Simulation summary

formula, space group, system, method, remark, volume [Å³/atom], observed
tetragonal Sn3Ge3Se5Te, No. 99, -, r2SCAN, -, 26.2, -
tetragonal Na2CdSiSe4, No. 121, -, LAK, -, 28.4, -
triclinic Ag2HgSiSeTe3, No. 1, -, PET-OMAD-S (machine-learned potential), -, 29.0, -
RbK2Tl3I6, C2/m, -, r2SCAN, -, 45.4, -
tetragonal La2Pt5Si2, No. 123, -, HSE06, -, 18.5, -
NaAuC2, P4/mmm, +1% biaxial strain in the (001) plane, PET-MAD-S 1.6 (machine-learned potential), -, 18.3, -
monoclinic C22H12S2, No. 4, -, rVV10, -, 10.2, "volume 10.66 Å³/atom (293 K, diffraction)"
LiTaS3, Pnma, -, PBEsol, -, 18.2, -
cubic Rh7Ag, No. 225, -, HSE06, -, 13.9, -
tetragonal NbSnAs, No. 129, -, vdW-DF3-opt1, -, 19.7, -
tetragonal Cr3FeAl4, No. 123, -, r2SCAN, not the ground state, 13.5, -
trigonal Zn2Hg2STe3, No. 156, -, PBEsol, -, 28.8, -
Sb2O5, C2/c, -, SevenNet-0 (machine-learned potential), -, 12.0, volume 11.37 Å³/atom (diffraction)
KRb2Ag3O6, C2/m, C2/m order with 67% unlike pairs, PBEsol, -, 16.6, -
rhombohedral PbCd6Te7, No. 160, -, PET-OMat-S (machine-learned potential), -, 37.9, -
orthorhombic dicalcium stannate, No. 55, +1.5% biaxial strain in the (001) plane, rigid-ion Morse (force field), -, 13.4, unstrained Ca2SnO4 (Pbam): volume 13.02 Å³/atom (diffraction)
tetragonal Ga2AsBi, No. 122, at 1.5 GPa, optPBE-vdW, -, 27.7, -
Pt6NiBi, P4/mmm, -, HSE03, doubtful, 15.9, -
orthorhombic In5PAs4, No. 44, +1.5% biaxial strain in the (100) plane, r2SCAN, -, 28.5, -
tetragonal MoInOF2, No. 123, -, SevenNet-l3i5 (machine-learned potential), -, 16.3, -
zircon-type scandium orthovanadate, -, +1.5% biaxial strain in the (110) plane, HSE06, -, 11.9, unstrained ScVO4 (I41/amd): volume 11.72 Å³/atom (diffraction)
Cu2ScIn5P4S4, I-42m, -, HSE06, -, 23.6, -
trigonal In4NPBi2, No. 156, at 8 GPa, r2SCAN, -, 23.0, -
orthorhombic Sr3SiO, No. 74, -, PET-OMat-S+D3(BJ) (machine-learned potential), -, 25.1, Sr3SiO (Pnma): volume 25.54 Å³/atom (diffraction)
tetragonal NbW4V5, No. 123, -, PBEsol, -, 14.4, -
monoclinic GaSb3S2Se2Te2, No. 8, -, r2SCAN+D3(BJ), -, 27.1, -
GeSiC, I-4m2, +1.5% biaxial strain in the (001) plane, GFN1-xTB (tight binding), -, 15.3, -
SnGeSe2, R-3m, -, PET-OMAD-S (machine-learned potential), -, 23.8, -
LaInS2, R-3m, +1.5% biaxial strain in the (0001) plane, r2SCAN, -, 29.5, -
C16H24Cl4CuN2, C2, -, rVV10, -, 10.6, "volume 11.23 Å³/atom (293 K, diffraction)"
GeSe, P63/mmc, +1.2% biaxial strain in the (10-10) plane, r2SCAN, -, 22.9, unstrained GeSe (Pnma): volume 22.57 Å³/atom (diffraction)
Cu7Ag, Fm-3m, -, r2SCAN, -, 12.2, -